Calculated properties

With SevenNet-0 (machine-learned potential), we obtain for FeCoPtRh [Pmmm] a lowest optical phonon at the zone centre (negative if imaginary) of 80.85 cm⁻¹.

Calculations on wurtzite GaP [P63mc] with DFT-PBEsol yield a lowest optical phonon at the zone centre (negative if imaginary) of 73.53 cm⁻¹.

With MEAM (force field), we obtain for TiN (biaxially strained by +2% in the (001) plane) a lowest optical phonon at the zone centre (negative if imaginary) of 420.6 cm⁻¹.

Calculations on LiScSTe [Pmm2] (-1% biaxial strain in the (001) plane) with DFT-PBEsol yield a lowest optical phonon at the zone centre (negative if imaginary) of 81.30 cm⁻¹.

With DFT-PBEsol, we obtain for fluorite-type LuH₂ [Fm-3m] (biaxially strained by +1% in the (111) plane) a lowest optical phonon at the zone centre (negative if imaginary) of 969.3 cm⁻¹.

With DFT-PBEsol, we obtain for InAlN₂ [P3m1] (constrained to the InGaN₂ lattice) a lowest optical phonon at the zone centre (negative if imaginary) of 145.9 cm⁻¹.

With DFT-PBEsol, we obtain for a freestanding sheet of VSe₂ (biaxially strained in plane by +2%) a lowest optical phonon at the zone centre (negative if imaginary) of 118.3 cm⁻¹.

Calculations on NiAs-type BaO [P63/mmc] (-1% biaxial strain in the (0001) plane) with DFT (r2SCAN) yield a lowest optical phonon at the zone centre (negative if imaginary) of 81.32 cm⁻¹, a mean electronic relative permittivity of 4.202, a long-wavelength refractive index (mean over directions) of 2.050 and a birefringence (extraordinary less ordinary index) of 0.055. Experimentally, unstrained BaO (Fm-3m) has an electronic permittivity of 3.83. Experimentally, unstrained BaO (rock-salt, Fm-3m) has a refractive index of 1.98 (at 589 nm).

Calculations on Li₂CrTe₂ [P-4m2] with PET-OMat-S (machine-learned potential) yield a lowest optical phonon at the zone centre (negative if imaginary) of 59.92 cm⁻¹.

Calculations on ThO₂ [P4₂/mnm] with DFT-PBEsol yield a lowest optical phonon at the zone centre (negative if imaginary) of 61.33 cm⁻¹, a mean electronic relative permittivity of 4.353, a long-wavelength refractive index (mean over directions) of 2.086 and a birefringence (extraordinary less ordinary index) of 0.124. When ThO2 (Fm-3m) is measured, the electronic permittivity is 4.3 (square of refractive index above lattice frequencies) and the refractive index is 2.07 (single crystal, at 589.3 nm).

With DFT (r2SCAN), we obtain for Cd₃SSeTe [P3m1] a lowest optical phonon at the zone centre (negative if imaginary) of 25.27 cm⁻¹.

With PET-MAD-S 1.6+D3(BJ) (machine-learned potential), we obtain for LiHgP [F-43m] (biaxially strained by +2% in the (111) plane) a lowest optical phonon at the zone centre (negative if imaginary) of 134.1 cm⁻¹.

Calculations on NaLiTaNbO6 [R3] with MACE-MPA-0+D3(BJ) (machine-learned potential) yield a lowest optical phonon at the zone centre (negative if imaginary) of 124.0 cm⁻¹.

With DFT-PBEsol, we obtain for Cs₂AgAlF₆ [Fm-3m] a lowest optical phonon at the zone centre (negative if imaginary) of 75.05 cm⁻¹.

With DFT-PBE, we obtain for ZrSiO₄ [F-43m] a lowest optical phonon at the zone centre (negative if imaginary) of 47.05 cm⁻¹, a mean electronic relative permittivity of 2.312, a long-wavelength refractive index (mean over directions) of 1.520 and a birefringence (extraordinary less ordinary index) of 0.000. As measured, ZrSiO4 (zircon, I41/amd) has an electronic permittivity of 3.84 (above 10^12 Hz), a refractive index of 1.95 (average) and a size of the birefringence of 0.059 (at 589 nm).

Calculations on a freestanding sheet of SnI₂ with DFT-PBE yield a lowest optical phonon at the zone centre (negative if imaginary) of 67.36 cm⁻¹.